| compound | space group | experiment | functional | remark | result |
|---|---|---|---|---|---|
| AlTa2O6 | Cmmm, #65 | - | DFT-r2SCAN | - | G 128 GPa; modulus of elasticity in tension 328 GPa |
| Ir3Ge7 | Im-3m, #229 | - | DFT-r2SCAN | - | volume 16.5 Å³/atom |
| Al4B6O15 | R3, #146 | - | r²SCAN, of the electrons alone, at long wavelengths | - | refractive index anisotropy (Δn) 0.060; refractive index n 1.607 |
| FeGa2Al6 | P-1, #2 | - | DFT-r2SCAN | the magnetic order is undecided | net magnetic moment μ 0.00 Bohr magnetons per atom |
| zinc-blende cadmium sulfide | F-43m, #216 | - | DFT-r2SCAN | - | max. k_t² 1.5 %; maximum longitudinal piezoelectric coefficient d33 6.6 pC/N; maximum longitudinal piezoelectric stress coefficient 0.34 C/m²; max. clamped-film piezoelectric constant e31,f 0.33 C/m²; g33,max 78.8 mV m/N; maximum energy harvesting figure of merit e31,f²/ε 1.3 GPa |
| Fe2Ni3(107) slab | I4/mmm, #139 | - | DFT-r2SCAN | - | surface energy 2.47 J/m^2 |
| Nd3AlO6 | Cmc21 | - | DFT-r2SCAN | without LO-TO splitting | highest phonon wavenumber at q = 0 (without LO–TO splitting) 729 cm^-1 |
| V2WCr | Immm, #71 | - | Eliashberg theory (on r²SCAN's linear response, with PBEsol's spin-orbit correction) | - | twice the first moment of the Eliashberg function α²F(ω) 363 meV²; logarithmic average phonon frequency ω_log in r2SCAN, including any spin-orbit correction 20.8 meV |
| hexagonal dysprosium oxide | - | Dy2O3 (Ia-3): density 8.16 g/cm³ | PBE0 | - | calculated density 9.21 g/cc; formation energy with respect to competing phases 61 meV/atom |
| AcFeO3 | Pm-3m | - | r²SCAN+U | - | bulk modulus 184 GPa |
| Ca3Au2Bi2(111) slab | Cmmm, #65 | - | DFT-r2SCAN | - | surface energy 0.59 J/m^2 |
| gallium phosphide (GaP) | - | thermal conductivity 100 W/(m K) (300 K), thermal conductivity 110 W/(m K) (298 K, undoped) | DFT-r2SCAN | - | a-axis lattice thermal conductivity at 300 K (r2SCAN, phonon BTE) 102.09 W/m-K; r2SCAN lattice thermal conductivity κL in the b direction at 300 K from the phonon Boltzmann equation 102.09 W/m-K; lattice thermal conductivity along the c axis at 300 K (BTE, r2SCAN) 102.09 W/m-K; cutoff MFP giving half of the total lattice thermal conductivity at 300 K by the BTE with the r2SCAN meta-GGA 729.9 nm; average lattice thermal conductivity κL at 300 K without isotope scattering (Boltzmann transport equation, r2SCAN) 113.06 W/m-K; relative weight of four-phonon processes in the scattering of heat-conducting phonons at 300 K (r2SCAN Boltzmann transport) 14.8 % |